DFT results

r2SCAN+rVV10 gives Ba2SrWO6 (R-3, rhombohedral) a mean atomic volume of 15.7 Å3/atom.
the Wannier-Mott model (on r2SCAN's masses and permittivity) predicts that Pb2HfTiO6 (P4mm, tetragonal) has an excitonic binding energy EB from the Mott–Wannier model of 0.088 eV and an effective Bohr radius of the Mott-Wannier exciton of 14.1 Å.
HSE06 gives LiMgBN2 (I-4m2, tetragonal) a calculated Eg of 3.83 eV.
r2SCAN+U gives NaFeF4 (I41/a) a mean atomic volume of 12.3 Å3/atom. Measurements on NaFeF4 (P21/c) find a volume of 12.99 Å³/atom (diffraction).
r2SCAN predicts that Co3AlS8 (R-3, rhombohedral) has a mean atomic volume of 15.0 Å3/atom.
rev-vdW-DF2 predicts that ZrCl (zirconium monochloride) (R-3m, rhombohedral) has a mean atomic volume of 21.9 Å3/atom. In the lab, it shows a volume of 22.37 Å³/atom (diffraction).
r2SCAN gives Sr3Zr2O7 (I4/mmm, tetragonal) (species: CO2 H2O) an exothermicity of the CO2 uptake reaction of 2.47 eV per molecule, a relative mass taken up as CO2 in the first step of 7.9 %, an exothermicity of the H2O uptake reaction of 1.42 eV per molecule and a relative mass taken up as H2O in the first step of 3.2 %.
r2SCAN+rVV10 predicts that AgAlCl4 (silver tetrachloroaluminate) (I-4, tetragonal) has a net magnetization of 0.00 Bohr magnetons per atom.
r2SCAN+U gives CoF3 (cobalt trifluoride) (P2_1/c, monoclinic) a mean atomic volume of 12.3 Å3/atom. Experiment gives CoF3 (R-3c) a volume of 12.09 Å³/atom (diffraction).
r2SCAN+U predicts that NiAlF6 (R-3, rhombohedral) has a density of 3.80 g/cc.
r2SCAN predicts that Mg3O(CN2)2 (P-3m1, trigonal) has a net magnetization of 0.00 Bohr magnetons per atom.
r2SCAN gives TiCr2H6 (I4/mmm, tetragonal) a mean atomic volume of 7.0 Å3/atom.
r2SCAN gives V2O5 (vanadium(V) oxide) (I4_1, tetragonal) a density of 1.85 g/cc and an atomization energy per atom of 5.78 eV atom⁻¹. When V2O5 (Pmmn) is measured, the cohesive energy is 5.68 eV per atom (atomization enthalpy at 298 K, from measured heats, thermochemical cycle). When V2O5 (rhombic, Pmmn) is measured, the density is 3.357 g/cm³ (291 K).
r2SCAN gives CeIrPt2 (P4/mmm, tetragonal) a shear modulus μ of 71 GPa and an elastic modulus of 190 GPa.
r2SCAN gives Tc3Pd (P6_3/mmc, hexagonal) an E_form of -0.09 eV atom⁻¹.
G0W0 from r2SCAN, before the exciton predicts that SrTa2O6 (strontium metatantalate) (Pnma, orthorhombic) has a one-shot GW bandgap before subtracting the exciton binding energy of 5.28 eV.